Computed values

CdSSe4 in Pmn21 by PBE0 → theoretical band gap Eg 1.95 eV
SnSi6C3 in Cm by DFT-PBE → theoretical band gap Eg 0.00 eV
W₂TiMoSe₈ in Pmm2 by DFT-PBE → theoretical band gap Eg 0.00 eV
NaMgAlO₃ in C2/c by HSE06+D3(BJ)-ATM → theoretical band gap Eg 4.26 eV
ordered Cd₀.₅Zn₀.₅S₀.₅Se₀.₅ in P3m1 by HSE06@PBE → theoretical band gap Eg 1.44 eV [experimental value: Cd0.5Zn0.5S0.5Se0.5 (wurtzite, P63mc): band gap 2.43 eV (film, 300 K, optical transmission)]
CrFe₃Si₄ in R3 by DFT-PBE → theoretical band gap Eg 0.00 eV
VNb₂CN₂ in P6̄m2 by DFT (LDA) → theoretical band gap Eg 0.00 eV
wurtzite MgO in P63mc, +1.6% uniaxial strain along [11-20], other dimensions held by GW (G0W0@PBE) → theoretical band gap Eg 5.49 eV [experimental value: unstrained MgO (magnesia, Fm-3m): band gap 7.8 eV]
cubic GaP by DFT-HSE06 → theoretical band gap Eg 2.31 eV [experimental value: band gap 2.3 eV (p-type)]
Cs2AgSbCl6 double perovskite in Fm-3m, +1% biaxial strain in the (110) plane by HSE06@PBE → theoretical band gap Eg 2.16 eV
β-Ga₂O₃, (100) plane strained biaxially by +2% by HSE06@PBE → theoretical band gap Eg 3.86 eV [experimental value: unstrained Ga2O3 (C2/m): band gap 4.8 eV (approximate)]
ordered Ge₀.₇₅Si₀.₂₅O₂ in C2, (001) plane strained biaxially by +1% by HSE06@PBE → theoretical band gap Eg 5.75 eV